DFT results

Crystal; Symmetry; System; Method; Remark; Result; observed
cubic InAg3; Fm-3m; -; DFT (r2SCAN); -; net magnetization 0.00 μB/atom; -
InGeSe3; P-31m; neutral Se vacancy; r2SCAN+rVV10; -; vacancy-induced change in total magnetic moment 0.00 μ_B; -
trigonal Al36CP36; P3m1; spin-paired calculation; DFT (r2SCAN); -; V/N 15.9 Å3/atom; -
trigonal HfSe2; P-3m1; -; HSE06+D3; -; "computed minimum direct energy gap 2.06 eV; computed Eg^SOC 0.66 eV; density ρ 7.86 g/cm^3; E_hull (compound itself excluded from the hull) -169 meV atom⁻¹"; smallest direct gap = 2.02 eV (1T, reflectivity), band gap = 1.1 eV, density = 7.46 g/cm³
cubic Zr3Mg; Pm-3m; (100)-oriented surface; BEEF-vdW, on RPBE's structures; -; O adsorption energy (BEEF-vdW) -3.50 eV; -
tetragonal Pt8Ge; I4/mmm; (301)-oriented surface; the study of adsorption in BEEF-vdW (on RPBE's structures); -; "standard deviation of the hydrogen adsorption energy over the BEEF-vdW ensemble 0.07 eV; BEEF-vdW ensemble standard deviation of the OOH adsorption energy 0.35 eV; BEEF-vdW ensemble spread of the difference between the H* and OOH* binding energies 0.33 eV"; -
monoclinic CuLaSe2; P2_1/c; (001)-oriented surface; r2SCAN+rVV10; -; γ_surf 0.71 J m-2; -
monoclinic AlBaBO4; Cm; -; HSE06 with spin-orbit coupling; -; computed bandgap energy 6.06 eV; -
orthorhombic BeW2B; Amm2; -; DFT (r2SCAN); −0.92 eV on another face; adsorption energy of H2O calculated with the r²SCAN functional -0.67 eV; -
Cr3Si-type AlNb3; -; (321)-oriented surface; DFT (r2SCAN); -; γ_surf 2.27 J m-2; -
Sr2Rh3Ge; R-3m; (0001) surface; DFT (r2SCAN); -; workfunction 2.17 eV; -
orthorhombic InZn3CuS5; C222_1; -; DFT (r2SCAN); -; high-frequency dielectric constant ε∞ (r2SCAN) 6.30; -
rhombohedral Sc8C3N; R-3m; interstitial helium atom; DFT (r2SCAN); -; "single-atom helium binding energy in the host -1.63 eV; lattice volume expansion due to a single helium interstitial 5.9 Å³; change in total magnetization of the cell upon insertion of one He atom 0.90 μ_B"; -
cubic ordered In0.125Ga0.875As; F-43m; (110)-oriented surface; DFT (r2SCAN); -; Ead (intact CH4, r2SCAN) -0.09 eV; -
monoclinic Al3Co7; C2/m; -; DFT (r2SCAN); -; "density ρ 7.19 g/cm^3; E_hull (compound itself excluded from the hull) 32 meV atom⁻¹; atomization energy per atom 4.66 eV/atom; density of states at the Fermi energy 0.50 per eV per atom"; -
Er2CuGe4O12; P-1; (010) surface; DFT (r2SCAN); 4f levels left out; ionization energy 7.68 eV; -